First-principles data

With mBEEF, we obtain for the (101) facet of Fe5Si (iron silicide) (P4/mmm) (thickness t = 10.6 Å) a net magnetic moment μ of 2.12 μB per atom. Calculations on the (100) facet of Co-Ag-Cu compound Co2AgCu (I4/mmm) (thickness t = 8.9 Å) with vdW-DF yield a net magnetic moment μ of 0.89 μB per atom. With PBEsol+U, we obtain for SnNi4SiO8 (F-43m) a net magnetic moment μ of 0.57 μB per atom. Calculations on the (10-10) facet of KGdTe2 (potassium gadolinium telluride) (R-3m) (thickness t = 7.7 Å) with hybrid DFT (HSE06) yield a net magnetic moment μ of 1.75 μB per atom. With DFT (r2SCAN), we obtain for a Cr2Ti2CN3(11-20) slab (R-3m) (thickness t = 5.9 Å) a net magnetic moment μ of 0.54 μB per atom. With DFT (r2SCAN), we obtain for the (11-20) facet of TiCo2P2 (titanium cobalt phosphide) (P-3m1) (thickness t = 3.6 Å) a net magnetic moment μ of 0.74 μB per atom. Calculations on a (10-10) film of Sc2Co3Al (about 9 Å thick (on the ordered crystal's own axes), with Ir for the outermost Co) with hybrid DFT (HSE06) yield a net magnetic moment μ of 0.55 μB per atom. With DFT (r2SCAN), we obtain for the (100) facet of TbAg2Si2 (terbium silver silicide) (I4/mmm) (thickness t = 4.1 Å) a net magnetic moment μ of 1.20 μB per atom. Calculations on HMnCl3 (P-1) with HISS (remark: not the ground state) yield a net magnetic moment μ of 1.00 μB per atom. With r2SCAN+D3(BJ), we obtain for the (11-20) facet of Rh-Pt-Zn compound RhPt2Zn (R-3m) (thickness t = 9.6 Å) a net magnetic moment μ of 0.36 μB per atom. As measured, Mn2CoGe (F-43m) has a saturation moment per atom of 0.7475 μB (polycrystal, 5 K, SQUID). With DFT (PBEsol), we obtain for Mn2CoGe (manganese cobalt germanide) (F-43m) (remark: doubtful) a net magnetic moment μ of 0.75 μB per atom. Calculations on the (101) facet of LaCr2P2 (lanthanum chromium phosphide) (I4/mmm) (thickness t = 10.7 Å) with hybrid DFT (HSE06) yield a net magnetic moment μ of 1.20 μB per atom. Calculations on Li3UO4 (lithium uranium oxide) (I4/mmm) with hybrid DFT (HSE06) yield a net magnetic moment μ of 0.12 μB per atom. Calculations on the (10-10) facet of Cr-Rh compound CrRh5 (P-62m) (thickness t = 4.0 Å) with LDA+SOC yield a net magnetic moment μ of 0.26 μB per atom. Calculations on YScMn2CSi2 (Cm) with optB88-vdW yield a net magnetic moment μ of 0.24 μB per atom. With hybrid DFT (HSE06), we obtain for LaCoNiP2 (lanthanum cobalt nickel phosphide) (I-4m2) a net magnetic moment μ of 0.39 μB per atom. Calculations on a (010) film of Ir2Pt (about 12 Å thick, with Co for the outermost Ir) with DFT (r2SCAN) yield a net magnetic moment μ of 0.51 μB per atom. With PBEsol+SOC, we obtain for the (010) surface of Fe4ZnGa (C2/m) (4.0 Å film) a net magnetic moment μ of 1.74 μB per atom. Calculations on the (100) facet of Co-Pd-Ni compound CoPdNi (C2/m) (thickness t = 21.3 Å) with r2SCAN+rVV10 yield a net magnetic moment μ of 1.03 μB per atom. With DFT (r2SCAN), we obtain for the Fe-Pd-Ni-Pt compound FePdNi2Pt (P1) a net magnetic moment μ of 1.07 μB per atom. Calculations on the V-Pd compound VPd3 (P63/mmc) with DFT (r2SCAN) yield a net magnetic moment μ of 0.32 μB per atom. With hybrid DFT (HSE06), we obtain for the (010) facet of Sc3RhCo2Ge3 (scandium rhodium cobalt germanide) (Amm2) (thickness t = 5.5 Å) a net magnetic moment μ of 0.38 μB per atom. With PBEsol+SOC, we obtain for PrY3Cu8P8 (praseodymium yttrium copper phosphide) (I4mm) a net magnetic moment μ of 0.11 μB per atom. Calculations on the Hf-Nb-Mn compound HfNbMn2 (Fm-3m) with DFT (PBEsol) yield a net magnetic moment μ of 0.10 μB per atom. With hybrid DFT (HSE06), we obtain for the Sc-Fe-Cu compound Sc2Fe3Cu (P63/mmc) a net magnetic moment μ of 1.02 μB per atom. Calculations on the (001) surface of MnSb2 (Pa-3) (6.5 Å film) with hybrid DFT (HSE06) yield a net magnetic moment μ of 1.05 μB per atom. Calculations on cobalt pyrovanadate (C2/m) with hybrid DFT (HSE06) yield a net magnetic moment μ of 0.55 μB per atom. With DFT-LDA, we obtain for the (100) facet of Ir-Co-Ni compound IrCo7Ni2 (C2/m) (thickness t = 18.7 Å) a net magnetic moment μ of 1.24 μB per atom. Calculations on the (001) surface of LaFeSi2 (Cmcm) (10.0 Å film) with DFT (r2SCAN) yield a net magnetic moment μ of 0.50 μB per atom. With r2SCAN+rVV10, we obtain for the (101) facet of Mn-Ir-Al compound MnIr2Al3 (P4/mmm) (thickness t = 11.2 Å) a net magnetic moment μ of 0.52 μB per atom. With hybrid DFT (HSE06), we obtain for a sodium copper trifluoride(100) slab (Pnma) (thickness t = 11.1 Å) (remark: doubtful: two programs disagree under PBEsol) a net magnetic moment μ of 0.20 μB per atom. With vdW-DF, we obtain for CrMn2CGe (I4/mcm) a net magnetic moment μ of 0.75 μB per atom.